Simulation summary

With r2SCAN+rVV10, we obtain for Ni4Sb3Se5 (R3) a net spin moment of 0.0 μ_B/atom. Calculations on the indium telluride In7Te10 (R32) (temperature: 300) with PBEsol yield a lattice thermal conductivity along the most conductive direction at 300 K from the Boltzmann transport equation with PBEsol of 0.36 W/(m·K), an orientation-averaged κph at 300 K with all elements monoisotopic, from PBEsol Boltzmann transport of 0.26 W/(m·K), a PBEsol-BTE ratio of four-phonon to total scattering for heat-transporting modes at T = 300 K of 36.9 %, a phonon mean free path at 50% cumulative lattice thermal conductivity at 300 K (BTE, PBEsol) of 26.3 nm, a lattice thermal conductivity along the a axis at 300 K from the Boltzmann transport equation with the PBEsol functional of 0.21 W/(m·K) and a κph,b (300 K, PBEsol BTE) of 0.21 W/(m·K). With PBEsol, we obtain for the (10-11) surface of LiAcBi (P-6m2) a surface energy per unit area of 0.7 J/m². With r2SCAN+D4, we obtain for C6H2F4 (P2_1/c) a net spin moment of 0.0 μ_B/atom. With r2SCAN, we obtain for the scandium indium oxide Sc2InO (P6_3/mmc) a bulk elastic modulus of 109 GPa. With r2SCAN+rVV10, we obtain for the K-Sr-Au compound K2SrAu4 (R-3m) a calculated density of 6.75 g/cm^3, an energy relative to competing phases of 37 meV/atom, an atomisation energy per atom of 3.16 eV/atom and a density of states at the Fermi energy of 0.32 per eV per atom. With r2SCAN, we obtain for the (102) surface of samarium cobalt phosphide SmCo2P2 (I4/mmm) a surface energy per unit area of 1.4 J/m². Calculations on the zinc beryllium sulfide Zn3BeS4 (R3m) with HSE06 yield a calculated min. direct gap of 3.88 eV. With DD-RSH-CAM with spin-orbit coupling, we obtain for kyanite-type Al2GeO5 (P-1) a calculated smallest vertical gap relative to the band gap Eg, both from DD-RSH-CAM of 0.03 eV. With Boltzmann equation in r2SCAN, we obtain for Mg2InSbO6 (R3) a r2SCAN BTE coherent share of κ_lat at 300 K of 2.00 %, a max/min LTC anisotropy at 300 K (DFT-r2SCAN + BTE) of 1.10, a smallest eigenvalue of the κL tensor at 300 K (r2SCAN-BTE) of 11.20 W/(m·K), a mean relative phonon linewidth at 300 K (BTE, r2SCAN) of 1.20 %, a κl,avg (300 K, phonon BTE, r2SCAN) of 11.57 W/(m·K) and a mean phonon thermal conductivity κph at 300 K and 20 nm grain size calculated with the r2SCAN functional of 3.32 W/(m·K). With r2SCAN, we obtain for FeCo5Ga2 (I4/mmm) a net spin moment of 1.4 μ_B/atom. With HSE06, we obtain for Bi2TeS2 (R-3m) a calculated VBM–CBM gap of 1.7 eV. Calculations on orthorhombic GeS2 with HSE06+D3 yield a net spin moment of 0.0 μ_B/atom. With r2SCAN, we obtain for the thulium tantalum carbide TmTa3C4 (Cmmm) a bulk elastic modulus of 286 GPa. Calculations on the dysprosium niobium oxide DyNbO4 (C2/c) with r2SCAN0 yield a volume per atom of 12 A^3/atom. Calculations on the Y-Zn-Ga compound Y2Zn15Ga2 (R-3m) with r2SCAN yield a fraction of the positive contribution to thermal expansion canceled by modes with negative Grüneisen parameters at 300 K (r2SCAN) of 0.00 %, an orientationally averaged coefficient of linear thermal expansion αL at 300 K from fully quasiharmonic r²SCAN calculations of 20.8 ppm/K and a Young's modulus times the square of the r2SCAN mean linear thermal expansion coefficient at 300 K of 51.6 J/(m³ K²). Calculations on the lead oxide Pb2O3 (P2_1/c) with HSE06 yield a net spin moment of 0.0 μ_B/atom. Calculations on the yttrium iron germanide YFe2Ge2 (I4/mmm) with revTPSS yield a ΔHf of -0.5 eV/atom. With r2SCAN, we obtain for the Ta-W compound Ta7W5 (Cmmm) a bulk elastic modulus of 244 GPa. Calculations on the strontium gallium tantalum oxide Sr2GaTaO6 (I4/m) (temperature: 300) with HSE06 yield a HSE06 lattice thermal conductivity κ_lat in the c direction at 300 K from the phonon Boltzmann equation of 4.66 W/(m·K). With HSE06, we obtain for the silver gallium aluminum selenide Ag2GaAlSe4 (I-4) a net spin moment of 0.0 μ_B/atom. Calculations on In3Se4 (R-3m) (wavelength: 633, thickness: 10) with PBEsol, for the best-conducting or the mean polarisation yield an interband onset energy (interband ε₂ = 1, best-conducting or average polarisation) of 0.93 eV. Experiment gives RuSi4P4 (P1) a band gap of 1.9 eV (powder, diffuse reflectance). With HSE06, we obtain for RuSi4P4 (P1) a calculated VBM–CBM gap of 2.2 eV. Calculations on Ga4GeSb2Te (I-4) (temperature: 300) with r2SCAN+rVV10 yield a c-axis lattice thermal conductivity at 300 K from the Boltzmann transport equation with r2SCAN of 12.05 W/(m·K).